First-principles data

A two-dimensional (2D) nanosheet of 2H-tungsten ditelluride (2 layers thick) was studied in HSE06@PBE, where its computed min. direct gap equals 1.609 eV.
Within HSE06@PBE, the (110) surface of Li4NH (I41/a) (5.1 Å film) is found to have a computed min. direct gap of 2.668 eV.
Within SCAN, wurtzite aluminum nitride (10-10) (P6₃mc) (10.8 Å thin film) is found to have a computed min. direct gap of 3.141 eV. When bulk AlN (wurtzite, P63mc) is measured, the band gap is 6.2 eV (298 K).
A two-dimensional (2D) nanosheet of monoclinic ordered GeS₀.₅Se₀.₅ (P2₁/m) (3 layers thick) was studied in rev-vdW-DF2, where its computed min. direct gap equals 1.153 eV. In experiments on bulk GeS0.5Se0.5 (alloy, Pnma), the smallest direct gap is 1.38 eV (polarised absorption and photoreflectance).
Within BLYP, trigonal ordered In₀.₅Ga₀.₅As (11-20) (P3m1) (4.1 Å thin film) is found to have a computed min. direct gap of 1.771 eV. Measurements on In0.5Ga0.5As (alloy, F-43m) find a band gap of 0.72 eV (polycrystal, 300 K, direct, n = 5e16 to 2.5e18 cm-3, photoconductivity).
B1 lead selenide was studied in r²SCAN+rVV10, where its computed min. direct gap equals 0.496 eV. In the lab, PbSe (Fm-3m) shows a smallest direct gap of 0.29 eV (rocksalt, 300 K).
Within PBE, tetragonal ordered Ga₀.₄Al₀.₆As (I-4m2) is found to have a computed min. direct gap of 0.992 eV.
Within HSE06, the (001) surface of galena (PbS) (Fm-3m) (14.9 Å film) is found to have a computed min. direct gap of 1.366 eV. In the lab, bulk PbS (rocksalt, Fm-3m) shows a smallest direct gap of 0.41 eV (300 K).
Within HSE06, a (100) slab of YScN₂ (film thickness ~8 Å, {110}-oriented with respect to the parent cubic axes) is found to have a computed min. direct gap of 0.777 eV.
Within HSE06@PBE, a sheet of GaSe (P-6m2) (4 layers) is found to have a computed min. direct gap of 1.819 eV. Experiment gives bulk GaSe (P-6m2) a smallest direct gap of 2.13 eV (10 K, quoted from Cingolani 1988).
Within HSE06@PBE, a sheet of As4S3Se3 (Cm) (2 layers) is found to have a computed min. direct gap of 1.401 eV.
Within PBE, the (001) surface of PdTe2 (Pa-3) (6.6 Å film) is found to have a computed min. direct gap of 0.419 eV.
Within PBE0@PBE, orthorhombic HfSnS₄ (1 1 0) (Imma) (7.8 Å thin film) is found to have a computed min. direct gap of 2.523 eV.
Within HSE06@PBE, PbSb2O6-type CaSb2O6 (P-31m) is found to have a computed min. direct gap of 4.914 eV.
Within HSE06@PBE, orthorhombic ordered Mg₀.₆Cd₀.₄O (0 1 0) (Immm) (8.9 Å thin film) is found to have a computed min. direct gap of 3.139 eV.
Within PBE0@PBE, monoclinic ordered MgSe₀.₄Te₀.₆ (C2/m) is found to have a computed min. direct gap of 2.253 eV.
Within HSE06, hexagonal boron nitride (P-6m2) is found to have a computed min. direct gap of 5.841 eV. Measurements on BN (hexagonal (layered), P63/mmc) find a smallest direct gap of 6.42 eV (film, 300 K, photocurrent excitation spectroscopy).
Within PBE, the (11-20) surface of InAlPAs (P3m1) (6.2 Å film) is found to have a computed min. direct gap of 1.182 eV.
Within HSE06@PBE, hexagonal ZrSiC₂ (10-10) (P6₃mc) (8.5 Å thin film) is found to have a computed min. direct gap of 1.000 eV.
orthorhombic BaSbBr (0 1 0) (Fdd2) (12.8 Å thin film) was studied in LDA (remark: doubtful: the gap is so narrow that the bands may be crossed or inverted), where its computed min. direct gap equals 0.218 eV.
A (110) slab of aluminum arsenide (with a thickness of about 12 Å) was studied in PBE, where its computed min. direct gap equals 1.556 eV.
rhombohedral InBP₂ (11-20) (R3m) (5.4 Å thin film) was studied in PBEsol, where its computed min. direct gap equals 0.445 eV.
Within HSE06@PBE, Ge4S2SeTe (Pm) is found to have a computed min. direct gap of 0.951 eV.
trigonal Cd₂ZnS₂Se (11-20) (P3m1) (4.1 Å thin film) was studied in PBE0@PBE, where its computed min. direct gap equals 3.861 eV.
The (111) surface of Li2O (Fm-3m) (10.7 Å film) was studied in PBEsol, where its computed min. direct gap equals 2.979 eV.
trigonal ordered Ga₀.₅Al₀.₅N (P3m1) was studied in LAK, where its computed min. direct gap equals 3.793 eV.
monoclinic SnPtS₄ (P2/m) was studied in LDA (VWN), where its computed min. direct gap equals 0.957 eV.
Within HSEsol, orthorhombic titanium orthosilicate (Pmn2₁) is found to have a computed min. direct gap of 3.128 eV.
Within r²SCAN, zinc-blende Si₀.₅Ge₀.₅ (1 1 0) (9.8 Å slab, dangling bonds saturated with H) is found to have a computed min. direct gap of 1.321 eV.
Within LDA, orthorhombic antimony telluride (Pnma) is found to have a computed min. direct gap of 0.320 eV.
orthorhombic ordered Sc₀.₅Ga₀.₅N (Pmmn) was studied in revPBE, where its computed min. direct gap equals 1.567 eV.
A two-dimensional (2D) nanosheet of rhombohedral InGaSeTe (R3m) (2 layers thick) was studied in HSE06@PBE, where its computed min. direct gap equals 0.823 eV.